First-principles data

DFT-r2SCAN run on Fe15ScTi16 [Fm-3m, no. 225] finished: volume = 14 Å³/atom
r2SCAN+rVV10 run on AgAuTe4 [P2/c] finished: volume = 28 Å³/atom [measured: volume = 27.76 Å³/atom (diffraction)]
DFT-HSE06 run on gold(I) oxide in the cuprite structure, NM calculation finished: volume = 18 Å³/atom
HSEsol run on GeIn2Te [I-42d, no. 122] finished: volume = 32 Å³/atom
r2SCANh run on Be7Sn9As16 [I-4] finished: volume = 23 Å³/atom
DFT-r2SCAN run on Mg3Mo2O9 [P2_1/m, no. 11] finished: volume = 15 Å³/atom
HSE06+D3 run on SbSiTe3 [R-3, no. 148] finished: volume = 30 Å³/atom
DFT-r2SCAN run on Al6CoGa2 [P-62m, no. 189] finished: volume = 16 Å³/atom
DFT-r2SCAN run on Dy3Ru4U2 [I4/mmm, no. 139] finished: volume = 20 Å³/atom
r2SCAN+U run on ordered CrZr0.125Ti0.875F6 [I4/mmm, no. 139] finished: volume = 16 Å³/atom
DFT-r2SCAN run on Al9Ni2Sr [P6/mmm, no. 191] finished: volume = 17 Å³/atom
DFT-PBEsol run on Mo4N3 [Imm2, no. 44] finished: volume = 11 Å³/atom
DFT-r2SCAN run on orthorhombic ruthenium sesquisilicide finished: volume = 14 Å³/atom [measured: volume = 13.45 Å³/atom (diffraction)]
DFT-r2SCAN run on Ag7Ga [P4/mmm, no. 123] finished: volume = 17 Å³/atom
DFT-r2SCAN run on ErFe4Ge2 [Pnnm, no. 58] finished: volume = 15 Å³/atom
r2SCAN+rVV10 run on ZnP2 [C2/c] finished: volume = 19 Å³/atom [measured: ZnP2 (P43212): volume = 19.82 Å³/atom (diffraction)]